Calculated properties

1. Si4GeC3 (P-43m), H substituting for C, 16.7% H: DFT (LDA) mean density of states in a window of roughly ±0.4 eV centred on E<sub>F</sub> 0.128 states/eV per atom
2. ordered Ge<sub>0.5</sub>Si<sub>0.5</sub>O<sub>2</sub> (Pmn2<sub>1</sub>), (100) surface, 5.5 Å film: DFT-PBEsol ionization energy 8.02 eV
3. SnWTe<sub>4</sub> (P-6m2), Sb atom occupying a Te lattice site (Sb<sub>Te</sub>) (next to 3 W), 25% Sb: LDA+SOC mean density of states in a window of roughly ±0.4 eV centred on E<sub>F</sub> 0.704 states/eV per atom
4. ScTeCl, Si atom occupying a Sc lattice site (Si<sub>Sc</sub>) in a sheet, under +1% of biaxial strain in its plane, 25% Si: DFT-PBE E<sub>vac</sub> − E<sub>F</sub> 4.81 eV
5. ordered Sc<sub>0.6</sub>Al<sub>0.4</sub>N (Immm), (010) surface, 8.8 Å film: WC ionization energy 3.75 eV
6. Pt2Mo-type VNi<sub>2</sub>, neutral vanadium-on-Ni antisite, 27-atom cell: DFT (LDA) mean density of states in a window of roughly ±0.4 eV centred on E<sub>F</sub> 0.962 states/eV per atom
7. GaAlAsP (I212121): SevenNet-l3i5 (machine-learned potential) transverse acoustic velocity v<sub>T</sub> in polycrystalline form 3.032 km/s, elastic Debye temperature θ<sub>D</sub> 358.9 K
8. ordered LiMg<sub>0.75</sub>Cd<sub>0.25</sub> (R-3m): DFT (LDA) ΔH<sub>f</sub> -0.14 eV atom⁻¹
9. L12 Ni<sub>3</sub>Pt (Pm-3m): DFT-PBEsol D<sub>calc</sub> 13.20 g/cm^3, mean distance to the closest neighbouring atom 2.546 angstrom, cell parameter a 3.601 angstrom, average bond length from Pt to its 12 closest atoms 2.546 angstrom, average bond length from Ni to its 12 closest atoms 2.546 angstrom [experiment: a = 3.646 Å (295 K)]
10. Cs2ZrPAs (Immm), (010) surface, 5.3 Å film: PET-OMat-S (machine-learned potential) γ<sub>surf</sub> 0.21 J m-2
11. B<sub>2</sub>AsSb (R3m), (11-20) surface, 3.5 Å film: rSCAN ionization energy 5.37 eV
12. N-phase sodium metaniobate: DFT-PBEsol cell parameter a 5.489 angstrom, c 13.70 angstrom, D<sub>calc</sub> 4.568 g/cm^3, mean distance to the closest neighbouring atom 1.998 angstrom, shortest interatomic distance d<sub>min</sub> 1.895 angstrom [experiment: a = 5.486, c = 13.73 Å (84 K, diffraction); NaNbO3 (orthorhombic, Pbcm): density = 4.55 g/cm³]
13. Cs4CdPb3Br12 (Im-3m): DFT-PBEsol ΔH<sub>f</sub> -1.39 eV atom⁻¹
14. ordered Ge<sub>1.5</sub>Si<sub>1.5</sub>N<sub>4</sub> (R-3m): DFT-PBEsol cell parameter a 5.653 angstrom, c 13.84 angstrom
15. InGaAsSb (R3m), (11-20) surface, 8.5 Å film: r2SCAN+SOC electron affinity 3.89 eV
16. SnSi<sub>2</sub> (I-4m2), (100) surface, 8.2 Å film, hydrogen-capped: DFT (r2SCAN) ionization energy 4.62 eV